Computed values

HSE06 run on ZrV(BO3)2 (R-3) finished: calculated lowest direct bandgap = 2.56 eV
HSE06 run on BiAs3O6 (P4332) finished: calculated lowest direct bandgap = 4.50 eV
HSE06+D3 run on YCu3Se3 (Pnma) finished: calculated lowest direct bandgap = 2.06 eV, calculated band gap in the presence of spin-orbit coupling = 1.92 eV, crystal density = 6.59 g cm⁻³, E_hull (compound itself excluded from the hull) = 68 meV per atom [measured: YCu3Se3 (trigonal, Cu2Gd2/3Se2 type): density = 6.14 g/cm³ (X-ray); YCu3Se3 (trigonal, P-3): band gap = 0.88 eV (thermal gap from conductivity)]
r2SCANh run on Ag2S (P212121) finished: calculated lowest direct bandgap = 1.02 eV, crystal density = 6.86 g cm⁻³, E_hull (compound itself excluded from the hull) = 15 meV per atom [measured: Ag2S (P21/c): band gap = 0.92 eV; Ag2S (acanthite, P21/c): density = 7.22 g/cm³ (from specific gravity)]
HSE06 run on Cs2HfO3 (Cmcm) finished: calculated lowest direct bandgap = 5.40 eV, crystal density = 6.27 g cm⁻³, E_hull (compound itself excluded from the hull) = -59 meV per atom
HSE06 run on MgAs2 (I4122) finished: calculated lowest direct bandgap = 1.49 eV
HSEsol run on Tl3InSn3O12 (P-1) finished: calculated lowest direct bandgap = 1.73 eV, crystal density = 9.00 g cm⁻³, E_hull (compound itself excluded from the hull) = 49 meV per atom
r2SCANh run on BaSrSn2S4 (Pc) finished: calculated lowest direct bandgap = 2.43 eV, calculated band gap in the presence of spin-orbit coupling = 2.22 eV, crystal density = 4.36 g cm⁻³, E_hull (compound itself excluded from the hull) = 6 meV per atom
r²SCAN run on BaAc2O4 (R-3m) finished: calculated lowest direct bandgap = 3.66 eV
PBE0 run on ThB2O5 (P321) finished: calculated lowest direct bandgap = 7.23 eV, calculated band gap in the presence of spin-orbit coupling = 7.12 eV, crystal density = 7.71 g cm⁻³, E_hull (compound itself excluded from the hull) = 53 meV per atom [measured: ThB2O5 (monoclinic, C2/m): density = 5.53 g/cm³]
HSE06 run on Ca3Mg3Te2O12 (P1) finished: calculated lowest direct bandgap = 5.33 eV
HSE06 run on c-BN finished: calculated lowest direct bandgap = 10.61 eV [measured: BN (hexagonal (h-BN), P63/mmc): smallest direct gap = 6.45 eV (film, doped, 300 K, photocurrent excitation spectroscopy)]
HSE06 run on Mg2NiF6 (P42/mnm) finished: calculated lowest direct bandgap = 6.65 eV
HSE06 run on Li4Mg5Ta2O12 (C2) finished: calculated lowest direct bandgap = 5.63 eV
HSE06 run on La2NiCl4 (P21/m) finished: calculated lowest direct bandgap = 0.63 eV, calculated band gap in the presence of spin-orbit coupling = 0.59 eV
HSE06 run on Bi2CdZnO4Cl2 (Pm) finished: calculated lowest direct bandgap = 4.56 eV